{"formula": "rock-salt LiH", "xc": "HSE", "Debye temperature θ_D [K]": 1198, "experiment": "Debye temperature = 1190 K (calorimetric, 7LiH, low-temperature value)"}
{"formula": "B1 NaI", "xc": "HSE06+D3", "second-order elastic constant C33 [GPa]": 47.5, "second-order elastic constant C44 [GPa]": 8.4, "second-order elastic constant C66 [GPa]": 8.4, "experiment": "C44 = 7.42 GPa (NaCl type, single crystal, 298 K, adiabatic)"}
{"formula": "rock-salt NaBr", "sg": "Fm-3m", "case": "on the r2SCAN+rVV10 structure", "xc": "an optimally tuned hybrid with spin-orbit coupling", "calculated band gap [eV]": 7.43, "experiment": "band gap = 7.5 eV (rock-salt, approximate)"}
{"formula": "Na₂ZnGe₂Se₆", "sg": "I4/mcm", "xc": "revTPSS", "a [Å]": 7.815, "c lattice constant [Å]": 18.781, "experiment": "a = 7.757, c = 18.734 Å (293 K, diffraction)"}
{"formula": "α-Li₂IrO₃", "xc": "revPBE, Reuss's bound, as under hydrostatic pressure", "bulk modulus [GPa]": 107, "experiment": "bulk modulus = 106 GPa (single crystal, synchrotron single-crystal XRD to 3.8 GPa)"}
{"formula": "chalcopyrite CuFeS₂", "case": "structure from r2SCAN relaxation", "xc": "CAM-B3LYP", "calculated band gap [eV]": 4.26, "experiment": "band gap = 0.53 eV (chalcopyrite)"}
{"formula": "NaAsSe2", "sg": "Pbca", "xc": "r2SCAN0", "calculated band gap [eV]": 2.56, "experiment": "NaAsSe2 (Pc): band gap = 1.75 eV (powder, optical absorption edge)"}
{"formula": "Li2CdGeS4", "sg": "Pmn21", "case": "on the r2SCAN structure", "xc": "G0W0@HSE06", "calculated band gap [eV]": 4.30, "experiment": "band gap = 3.15 eV"}
{"formula": "Ag2In2GeSe6", "sg": "Cc", "case": "on the r2SCAN+rVV10 structure", "xc": "r2SCAN with spin-orbit coupling", "calculated band gap [eV]": 0.80, "experiment": "optical gap = 1.55 eV (single crystal, 300 K, at fixed absorption level 300 cm-1, optical transmission)"}
{"formula": "Pr₂Te₄O₁₁", "sg": "C2/c", "xc": "r2SCAN+D3", "cell volume per atom [Å³/atom]": 15.4, "experiment": "volume = 14.89 Å³/atom (diffraction)"}
{"formula": "diamond-cubic Ge", "sg": "Fd-3m", "xc": "r²SCAN", "a [Å]": 5.680, "experiment": "a = 5.658 Å (cubic)"}
{"formula": "hexagonal ReB₂", "xc": "PBE+D3", "effective isotropic shear modulus μ [GPa]": 287, "isotropic modulus of elasticity E [GPa]": 678, "Poisson's ratio (polycrystalline average)": 0.181, "second-order elastic constant C11 [GPa]": 668, "second-order elastic constant C12 [GPa]": 167, "second-order elastic constant C13 [GPa]": 128, "experiment": "shear modulus = 276 GPa (polycrystal, 300 K, resonant ultrasound spectroscopy), Young's modulus = 642 GPa (polycrystal, 300 K, resonant ultrasound spectroscopy), Poisson's ratio = 0.21 (hexagonal ReB2 type, 295 K, resonant ultrasound spectroscopy), C11 = 674 GPa (hexagonal ReB2 type, 295 K, resonant ultrasound spectroscopy), C12 = 192 GPa (hexagonal ReB2 type, 295 K, resonant ultrasound spectroscopy), C13 = 185 GPa (295 K, resonant ultrasound spectroscopy)"}
{"formula": "CoP2", "sg": "P21/c", "xc": "PBE+U", "a [Å]": 5.556, "b [Å]": 5.563, "c lattice constant [Å]": 5.616, "angle between the a and c axes [degrees]": 115.45, "experiment": "a = 5.55, b = 5.54, c = 5.61 Å (powder, on the paper's own axes)"}
{"formula": "Ba₂InSbSe₅", "sg": "Cmc2₁", "xc": "GGA-PBEsol", "ΔH_f [eV atom⁻¹]": -1.20}
{"formula": "LaRhO₃", "sg": "Pnma", "xc": "HSE", "a [Å]": 5.712, "b [Å]": 7.870, "c lattice constant [Å]": 5.498, "experiment": "a = 5.7, b = 7.897, c = 5.524 Å (294 K, diffraction, on the paper's own axes)"}
{"formula": "ICl", "sg": "P2₁/c", "xc": "rev-vdW-DF2", "ΔH_f [eV atom⁻¹]": -0.24, "experiment": "formation enthalpy = -8.44 kcal/mol (α, 298 K)"}
{"formula": "NdTe₂", "sg": "P4/nmm", "xc": "optB88-vdW", "ΔH_f [eV atom⁻¹]": -1.31}
{"formula": "C15 NbCo2", "sg": "Fd-3m", "xc": "HSEsol", "cell volume per atom [Å³/atom]": 13.2, "experiment": "volume = 12.95 Å³/atom (diffraction)"}
{"formula": "Ni₂HfGa", "sg": "Fm3̄m", "xc": "r2SCAN-L", "net magnetic moment μ [μB/atom]": 0.00}
{"formula": "V₂C", "sg": "Pbcn", "xc": "rVV10", "a [Å]": 4.559, "b [Å]": 5.775, "c lattice constant [Å]": 5.049, "experiment": "a = 4.567, b = 5.744, c = 5.026 Å (diffraction, on the paper's own axes)"}
{"formula": "Li₂ZnGe", "sg": "F4̄3m", "xc": "HSE", "a [Å]": 6.117, "experiment": "a = 6.114 Å (cubic, single crystal, 173 K, single-crystal X-ray diffraction)"}
{"formula": "perovskite RbMnF3", "sg": "Pm-3m", "xc": "PBEsol+U", "remark": "of the electrons alone, at long wavelengths, on the crystal relaxed again in that, with a U of 3.9 eV on Mn", "refractive index n": 1.56, "optical anisotropy Δn": 0.000, "experiment": "refractive index = 1.483"}
{"formula": "B1 LiCl", "case": "structure from r2SCAN relaxation", "xc": "HSE", "calculated band gap [eV]": 7.79, "experiment": "band gap = 9.33 eV"}
{"formula": "rock-salt YbP", "xc": "HSE06+D3", "net magnetic moment μ [μB/atom]": 0.50}
{"formula": "RbSn₂Br₅", "sg": "I4/mcm", "case": "using the r2SCAN-rVV10 relaxed structure", "xc": "LC-ωPBE", "calculated band gap [eV]": 7.50, "experiment": "optical gap = 3.08 eV (powder, 295 K, diffuse reflectance)"}
{"formula": "HgIn2Te4", "sg": "I-42m", "xc": "GGA-PBE", "a [Å]": 6.319, "c lattice constant [Å]": 12.955, "experiment": "a = 6.186, c = 12.37 Å (defect stannite)"}
{"formula": "B1 KI", "case": "using the r2SCAN-rVV10 relaxed structure", "xc": "AFQMC", "remark": "in a supercell of 8 atoms, carried to the infinite crystal by the RPA", "cell volume per atom [Å³/atom]": 42.7, "experiment": "volume = 43.78 Å³/atom (diffraction)"}
{"formula": "monoclinic Fe₄Al₁₃", "xc": "revPBE", "a [Å]": 15.510, "b [Å]": 8.073, "c lattice constant [Å]": 12.493, "angle between the a and c axes [degrees]": 107.69, "experiment": "a = 15.495, b = 8.084, c = 12.491 Å (monoclinic, powder XRD, on the paper's own axes)"}
{"formula": "Ba2ZnV2O8", "sg": "P21/c", "xc": "HSE06+D3", "calculated smallest valence-to-conduction band separation at the same k-point [eV]": 5.31}
{"formula": "Nb₄AlC₃ MAX phase", "xc": "HSEsol", "cell volume per atom [Å³/atom]": 12.6}
{"formula": "rock-salt YbS", "xc": "r2SCANh", "ΔH_f [eV atom⁻¹]": -2.49, "experiment": "formation enthalpy = -97.9 kcal/mol (298 K)"}
{"formula": "fcc Pd", "xc": "vdW-DF3-opt2", "net magnetic moment μ [μB/atom]": 0.13}